Crystal & Space group & System & Functional & Remark & Total magnetic moment per atom [Bohr magnetons per atom] & experimental value \\
\hline
RhCo2Ni & #25 & biaxially strained by +1.5% in the (001) plane & DFT (LDA) & - & 1.13 & - \\
SrMnCl4 & #10 & parallel spin configuration & r²SCAN+rVV10 & - & 0.83 & - \\
CsCl-type plutonium monosulfide & - & - & WC & - & 2.92 & - \\
Fe13Ir3 & #123 & - & DFT-PBEsol & - & 2.20 & - \\
ZnCrF6 & #148 & - & r²SCAN+rVV10 & - & 0.25 & - \\
UCu2Si2 & #129 & biaxially strained by +2% in the (100) plane & DFT-HSE06 & - & 0.43 & unstrained UCu2Si2 (I4/mmm): saturation moment per atom = 0.31 μB (single crystal, 4.2 K, magnetisation) \\
CuNiCl3I & #1 & - & DFT-PBEsol & not the ground state & 0.49 & - \\
Mn3AsCl2Br & Pm & - & DFT-r2SCAN & - & 2.11 & - \\
Co5CuAl4 & P4/mmm & at 5 GPa & DFT-PBEsol & - & 0.06 & - \\
VClBr3 & Pmn21 & at 1 GPa & rev-vdW-DF2 & - & 0.20 & - \\
NbCrPt14 & #2 & - & vdW-DF-C09 & - & 0.13 & - \\
Ni7Ge & #187 & biaxially strained by +3.6% in the (0001) plane & DFT (LDA) & - & 0.28 & - \\
Pt2Ni & #71 & spin-polarized, FM & r²SCAN-L & - & 0.49 & - \\
CeCuHf2N4 & #63 & biaxially strained by +2.4% in the (001) plane & HISS & - & 0.12 & - \\
V4O9 & #62 & [010] axis strained uniaxially by +0.5% & DFT-PBEsol & - & 0.14 & - \\
Co5PdGe3 & #38 & - & DFT-r2SCAN & - & 0.61 & - \\
Ca4RuO6 & #167 & [0001] axis strained uniaxially by -0.8% & DFT-r2SCAN & - & 0.18 & - \\
ZnCuMo2O8 & P-1 & at 4 GPa & DFT-HSE06 & - & 0.08 & - \\
HfMnTe4 & #164 & - & r²SCAN+rVV10 & - & 0.51 & - \\
Hf8NiCo3 & #123 & biaxially strained by +2.25% in the (001) plane & DFT-PBEsol & doubtful: two programs disagree under PBEsol & 0.09 & - \\
strontium iron niobate (Sr2FeNbO6) & #12 & uniaxial strain ∥ [010]: +2.4%, transverse dimensions constant & DFT-PBEsol & not the ground state & 0.49 & - \\
ReRh5Ni2 & #139 & at 16 GPa & DFT-r2SCAN & - & 0.19 & - \\
ScNbMnFe & #131 & biaxially strained by +1.5% in the (001) plane & PBEsol+SOC & - & 0.12 & - \\
TaTi2Se6 & #12 & constrained to the TaSn2Se6 lattice & HSE06+D3(BJ) & - & 0.10 & - \\
TiNiGe & #187 & constrained to the TiIrGe lattice & DFT-r2SCAN & doubtful & 0.03 & - \\
Fe4Co2SiGe & P-4m2 & - & optPBE-vdW & - & 1.24 & - \\
FeMnS3 & #11 & - & DFT-HSE06 & - & 1.03 & - \\
Li3CoC4 & #71 & - & DFT-r2SCAN & - & 0.04 & - \\
UPt4B & #191 & - & DFT (LDA) & - & 0.34 & - \\
uranium diantimonide (USb2) & #205 & - & DFT-HSE06 & - & 0.67 & - \\
Co2IrNi3Ga2 & #115 & biaxially strained by -0.75% in the (001) plane & DFT-r2SCAN & - & 0.57 & - \\
NaVS2 & #160 & uniaxial strain ∥ [11-20]: +2%, transverse dimensions constant & DFT-PBEsol & not the ground state & 0.50 & - \\